Q: What does SevenNet-l3i5 (machine-learned potential) give for a neutral Co-on-Fe antisite (next to 8 Fe) in Fe6CoNi (R-3m) (32-atom cell, from the pure elements)?
A: The formation energy is -0.11 eV.

Q: What does r²SCAN+rVV10 give for a 2D slab of TlF (Pbcm) (1 layer)?
A: The ionization potential (IP) is 6.09 eV.

Q: What does OFR2 give for RhCoNiAl3 (P3m1)?
A: The computed band-gap energy is 0.00 eV.

Task: estimate the MGGAC result for substitutional Ga on the Ag site in AgAlO2 (Pna21) (25% Ga).
Answer: computed max. energy gap near EF 1.537 eV and computed highest occupied to lowest unoccupied eigenvalue gap 1.537 eV
In experiments on undoped AgAlO2 (Pna21), the band gap is 2.83 eV.

Q: What does rVV10 give for Al2S2Se (C2/m)?
A: The effective mass of electrons is 0.65 mₑ.

Task: estimate the DFT-PBEsol result for the CdSnZnO3(010) surface (P21/m) (6.6 Å film).
Answer: ionization potential (IP) 5.04 eV

Task: estimate the r²SCAN+SOC result for Y2RhPt5 (Pbam).
Answer: electronic DOS in a window of about ±0.4 eV centered on the Fermi energy 0.749 states/eV per atom

Task: estimate the revTPSS result for Au2AlGaS4 (I222) (remark: doubtful: it includes the strain energy of another functional's geometry).
Answer: enthalpy of mixing ΔH_mix from the Ibam end members AuAlS2 and AuGaS2 1.438 meV atom⁻¹

Q: What does r²SCAN+D3(BJ) give for a neutral S-on-Sn antisite (next to 4 S and 2 Se) in Sn4S3Se4Te (Pm) (24-atom cell, from the pure elements)?
A: The formation energy is 2.95 eV.

Task: estimate the DFT-r2SCAN result for substitutional Cl on the Se site (site 2 of 4) in KAsSe2 (Cc) (1 in 16).
Answer: substitution energy -0.24 eV

Q: What does vdW-DF-cx give for the (101) surface of Ca3MgAg2 (P4/mmm) (10.4 Å film)?
A: The work function Φ is 2.44 eV.

Task: estimate the DFT-r2SCAN result for substitutional Lu on the Ba site in Ba2BiTaO6 (C2/m) (1 in 6).
Answer: computed max. energy gap near EF 1.732 eV and computed highest occupied to lowest unoccupied eigenvalue gap 0.000 eV
When Ba2BiTaO6 (R-3) is measured, the band gap is 3.2 eV (film, 40 nm, optical absorption).